Within PBE, the (100) surface of YTaO4 (P21) (10.3 Å film) is found to have an ionization potential of 6.75 eV. The (100) surface of α-CdSO4 (Pmn21) (13.0 Å film) was studied in r2SCAN+D3(BJ), where its ionization potential equals 7.92 eV. Within PBEsol, a sheet of WMoS4 is found to have an ionization potential of 5.66 eV. the (112̄0) InN surface (5.3 Å thick layer) was studied in PBE, where its ionization potential equals 5.18 eV. the (0001) β-Sn₃N₄ surface (8.6 Å thick layer) was studied in r2SCAN+rVV10, where its ionization potential equals 5.94 eV. In experiments on Sn3N4 (Fd-3m), the ionisation energy is 5.9 eV (film). Within HSE06@PBE, a sheet of W3S5Se (Cm) (2 layers) (remark: doubtful) is found to have an ionization potential of 5.11 eV. Within HSE06@PBE, the (001) Si surface (hydrogen-terminated film, 16.3 Å thick) is found to have an ionization potential of 5.19 eV. Within HSE06, a sheet of Si3As2P is found to have an ionization potential of 5.76 eV. A slab cut parallel to the (001) plane of CdO (about 12 Å thick, with magnesium in place of the outermost cadmium) was studied in revPBE+D3(BJ), where its ionization potential equals 4.89 eV. Within WC, the (101̄0) 2H-ZnS surface (9.8 Å thick layer) is found to have an ionization potential of 5.98 eV. As measured, ZnS (phase not stated) has an ionisation energy of 7.5 eV. Within HSE06, the (110) InSb surface (9.4 Å thick layer) is found to have an ionization potential of 4.95 eV. In the lab, the (110) surface of InSb (F-43m) shows an ionisation energy of 4.77 eV (single crystal, (110) face, photoelectric threshold). Within r2SCAN+D3(BJ), a two-dimensional (2D) nanosheet of MoSeTe (Pnma) (2L) is found to have an ionization potential of 5.09 eV.